Calculated properties

simple cubic Bi in Pm-3m by r²SCAN+rVV10 → volume per atom 34 A^3/atom; vs experimental value: Bi (R-3m): volume 35.39 Å³/atom (diffraction)
Hg2Pb2SnSe5 in I4/mmm, pressurized to 4 GPa by PET-OMAD-S (machine-learned potential) → volume per atom 24 A^3/atom
vacancy-ordered double perovskite Rb2SeBr6 in Fm-3m, at 4 GPa by r2SCAN → volume per atom 28 A^3/atom
Bi3S4 in R-3m, +0.8% isotropic strain within the (0001) plane by LDA → volume per atom 25 A^3/atom
Cs6TeSO8F2 in F-43m, -3% isotropic strain within the (111) plane by r2SCAN → volume per atom 24 A^3/atom
FeRh3Ni3 in I4mm by PBEsol → volume per atom 12 A^3/atom
NiAuPd3In in P-6m2 by TM → volume per atom 15 A^3/atom
MoNi9As2 in P4/mmm, +2.4% biaxial strain in the (110) plane by SevenNet-l3i5 (machine-learned potential) → volume per atom 12 A^3/atom
OsAs6O12 in R-3 by r²SCAN+D3(BJ) → volume per atom 14 A^3/atom
C6HCl2N3O6 in C2 by r²SCAN+D3(BJ) → volume per atom 13 A^3/atom
DySnO in P4/nmm by PBEsol+U (remark: not the ground state) → volume per atom 20 A^3/atom
UIrGa5 in P4/mmm by HSE06 → volume per atom 18 A^3/atom; vs experimental value: volume 17.96 Å³/atom (diffraction)
ordered Hf0.5Zr0.5GeO4 in P-42m by PBEsol → volume per atom 10 A^3/atom
Fe2Ni9As in P4/mmm by MACE-MPA-0 (machine-learned potential) → volume per atom 11 A^3/atom
Sc2Rh4ZnIn in R-3m by r²SCAN+rVV10 → volume per atom 15 A^3/atom
Mg2Ni10As3P in C2, -1.5% biaxial strain in the (010) plane by HSEsol → volume per atom 12 A^3/atom